DFT results

| Compound | Space group | Case | lab value | Theory | Remark | Result |
|---|---|---|---|---|---|---|
| (10-14) YZrN2 surface | R-3m, rhombohedral | - | - | RPBE | - | H adsorption energy (RPBE) 0.03 eV; OH adsorption energy (RPBE) -1.307 eV; H adsorption energy minus OH adsorption energy (RPBE) 1.34 eV |
| BaCuBi | P63/mmc | compare: mixture | volume 30.43 Å³/atom (diffraction) | GGA-PBEsol | - | GGA-PBEsol atomic volume 29.64 Å³ per atom; E_f (PBEsol) -0.556 eV per atom |
| AcAlO3 | Pm-3m, cubic | - | - | r²SCAN, without spin-orbit coupling, over all directions | - | average electron effective mass 0.45 m_e |
| BaPdAl | Pbcm, orthorhombic | - | - | r²SCAN | - | ρ 5.97 g/cm³; energy relative to the most stable decomposition products 34 meV atom⁻¹; cohesion energy 3.85 eV per atom; N(EF) 0.44 per eV per atom |
| CrB2 (chromium diboride) | R-3m, rhombohedral | - | CrB2 (P6/mmm): density 5.2 g/cm³ (ceramic, bulk density) | r²SCAN | - | ρ 5.26 g/cm³; energy relative to the most stable decomposition products 13 meV atom⁻¹; cohesion energy 5.63 eV per atom; N(EF) 0.33 per eV per atom |
| (110) Zr3Cu3O surface | Fd-3m, cubic | - | - | r²SCAN | - | surface energy per unit area 1.73 J m⁻² |
| La28Pd11Pt | Cm, monoclinic | - | - | r²SCAN | the magnetic order is undecided | net spin moment 0.00 Bohr magnetons per atom |
| LaNiO3 | Pnma, orthorhombic | neutral oxygen-site vacancy (VO) | - | r²SCAN | - | net magnetic moment of the vacancy supercell relative to the pristine supercell 1.99 μB |
| Y6In2N | Fm-3m | - | - | r²SCAN | - | E_form -0.76 eV per atom |
| Zr2PtAl3 | P63/mmc, hexagonal | - | - | r²SCAN | - | shear modulus 93 GPa; Young's modulus of elasticity 230 GPa |
| MgZn2As2 | P-3m1, trigonal | - | - | r²SCAN+rVV10 | - | ρ 5.41 g/cm³; energy relative to the most stable decomposition products -28 meV atom⁻¹; cohesion energy 2.69 eV per atom |
| TaNiP2 | Pnma | (001) surface | - | the study of adsorption in HSE06 (starting from r²SCAN's structures) | - | COOH adsorption energy (HSE06) -0.74 eV; adsorption energy of COOH relative to that of HCOO at the HSE06 level 0.255 eV; HCOO adsorption energy (HSE06) -0.99 eV |
| Zn5TeSe4 | I-4m2, tetragonal | - | - | the study of doping limits (r²SCAN, against HSE06's band edges) | - | E_CBM − E_pin for n-type doping -0.06 eV; E_pin(p-type) − E_VBM -0.45 eV; minimum of the electron and hole doping limits -0.45 eV |
| (110) Ba11Sr4CdO16 surface | I4/mmm, tetragonal | - | - | r²SCAN | perhaps lowered by a distortion | surface energy per unit area 0.86 J m⁻² |
| Sm3WO6(BO3) | P63, hexagonal | - | - | HSE | 4f levels left out | calculated direct band gap 4.94 eV; calculated band-gap energy (incl. SOC) 4.84 eV |
| LaBiO4 | C2/c, monoclinic | interstitial lithium (Li_{i}) | - | the study of a defect (r²SCAN, against HSE06's band edges) | - | defect formation energy at mid-gap under the most favorable growth conditions 0.12 eV; ΔEf of the interstitial (EF at mid-gap, μ of the pure element) -3.28 eV |
| (001) HgZn3Se4 surface | I-42m, tetragonal | - | - | r²SCAN+rVV10 | - | surface energy per unit area 0.53 J m⁻² |
| Y2Mo4O15 | P21/c, monoclinic | - | volume 15.79 Å³/atom (293 K, diffraction) | r²SCAN | - | cell volume per atom 15.9 Å³ per atom |
| CsTl3Se2 | C2/m | - | - | r²SCAN | - | ρ 6.86 g/cm³; energy relative to the most stable decomposition products 6 meV atom⁻¹; cohesion energy 2.69 eV per atom |
| (201) La4ZnTe3 surface | Cmmm, orthorhombic | - | - | r²SCAN+rVV10 | - | electron work function 3.01 eV |
| CdIn2Br4 | Pbam, orthorhombic | - | - | HSEsol | - | E_form -0.81 eV per atom |
| Nb2O3 (niobium sesquioxide) | C2/c, monoclinic | (100) surface plane | - | r²SCAN | - | electron work function 4.09 eV |
| Na6GaAs3 | P21/c, monoclinic | - | - | r²SCAN+rVV10 | - | cell volume per atom 22.8 Å³ per atom |
| Sc3Ru3BP2 | P-62m, hexagonal | - | - | r²SCAN | - | net spin moment 0.00 Bohr magnetons per atom |
| hatchite (TlAgPbAs2S5) | - | arsenic-site palladium (PdAs) | - | r²SCAN+rVV10, against HSE06's band edges | - | donor level below the CBM 1.68 eV; acceptor charge transition level referenced to the VBM 0.84 eV; deepest defect level measured from the nearest band edge 0.84 eV |
| LaNi2GeSb | P4/nmm | - | - | r²SCAN | - | cell volume per atom 18.6 Å³ per atom |
| Ba2Ti3O8 | C2/m | As on Ti's site | - | the study of a defect in HSE06 (with r²SCAN's lattice and size correction) | - | EC − ED (HSE06) 1.46 eV; HSE06 acceptor ionisation energy of the defect, measured from the top of the valence band 2.88 eV; deepest defect energy level above the VBM or below the CBM, whichever is closer (DFT-HSE06) 1.46 eV |
| CaMo2O4 | Fd-3m | - | - | r²SCAN+U+rVV10 | - | net spin moment 0.00 Bohr magnetons per atom |
| Sr2InTaO6 | P21/c, monoclinic | - | - | HSE06 with spin-orbit coupling where it matters, over all directions | - | average electron effective mass 0.79 m_e |
| Ca2PbO4 | Pbam | - | - | r²SCAN+rVV10 | - | ρ 6.11 g/cm³; energy relative to the most stable decomposition products -46 meV atom⁻¹; cohesion energy 5.13 eV per atom |
| (10-10) Mn2GaC MAX phase surface | - | - | - | r²SCAN+rVV10 | - | electron work function 4.42 eV |
| (010) Ca23CrHf4O32 surface | P2/m, monoclinic | - | - | r²SCAN | - | surface energy per unit area 0.82 J m⁻² |